Computed values

DFT-HSE06 predicts that Mg3Hf2ZrIr3Al3 in Imm2, No. 44 has a density of 10.01 g/cm³, a mean distance to the nearest neighbour of 2.758 Å, a lattice constant a of 4.518 Å, a lattice constant b of 13.55 Å, a lattice constant c of 6.390 Å and a mean distance from Zr to its 8 nearest neighbours of 2.769 Å.
DFT-r2SCAN predicts that marcasite-type RuN2 has a lattice constant a of 4.066 Å, a lattice constant b of 4.887 Å, a lattice constant c of 2.710 Å, a density of 7.960 g/cm³, a mean distance to the nearest neighbour of 1.574 Å and a shortest distance from N to its first shell of neighbours of 1.331 Å. Experimentally, it has a = 4.073, b = 4.888, c = 2.707 Å (on the paper's own axes).
r2SCAN+D3(BJ) gives K2TiTeO6 in Fm-3m, No. 225 a lowest optical phonon at the zone centre (negative if imaginary) of 170.4 cm⁻¹, a mean electronic relative permittivity of 4.886, a long-wavelength refractive index (mean over directions) of 2.210 and a birefringence (extraordinary less ordinary index) of 0.000.
PET-OMAD-S (machine-learned potential) predicts that L10 AuCu (+2% axial strain in the [100] direction) (remark: without LO-TO splitting) has a top optical phonon of 197 cm-1.
DFT-r2SCAN predicts that SrZrPbO5 in P-1, No. 2 (remark: doubtful) has a hole mass (harmonic mean over directions) of 2.945 m_e.
DFT-HSE06 gives V5Fe in Cmmm, No. 65 a lowest optical phonon at the zone centre (negative if imaginary) of 168.1 cm⁻¹.
DFT-HSE06 gives Ba2Cu2CoO2S2 in I4/mmm, No. 139 (P = 3 GPa) a calculated band gap of 0.00 eV.
AM05 predicts that Nb2Co in I4/mcm, No. 140 has a volume of 15.1 Å³/atom.
SOGGA gives TaNbAl in I4mm a volume of 16.9 Å³/atom.
DFT-PBEsol predicts that ordered Mg0.4Hg0.6Te in I-4m2, No. 119 has an energy of formation of -0.41 eV/atom.
DFT-r2SCAN predicts that Al2BAs3 in P3m1, No. 156 ((0001) plane strained biaxially by +1%) has an energy relative to the unstrained cell of 2.177 meV/atom and a mean in-plane stress, positive in tension of 1.738 GPa.
DFT-PBEsol predicts that Ca2Cu3Sb in R-3m (on the lattice of Ca2Pd3Sb) has a density of states within about 0.2 eV of the Fermi level of 0.511 states/eV per atom, a Drude plasma energy (mean over directions) of 4.407 eV, a Drude plasma energy (in the basal plane) of 3.661 eV, a Drude plasma energy (along c) of 5.609 eV, a resistivity times mean free path, ρλ (mean over directions) of 15.05 10⁻¹⁶ Ω m² and a resistivity times mean free path, ρλ (in the basal plane) of 19.60 10⁻¹⁶ Ω m².
WC predicts that YScInN3 in I4mm (+1.6% biaxial strain in the (001) plane) has a calculated smallest direct gap of 0.675 eV.
WC predicts that Cu2HgSiS4 in Pc, No. 7 (remark: doubtful: it includes the strain energy of another functional's geometry) has an energy of formation of -0.42 eV/atom.
r2SCAN+SOC predicts that ordered AgHgPSe3.5S0.5 in P1, No. 1 has a calculated band gap of 1.27 eV.
TASK predicts that KLaIn2I5Cl in P1, No. 1 has a calculated smallest direct gap of 3.409 eV.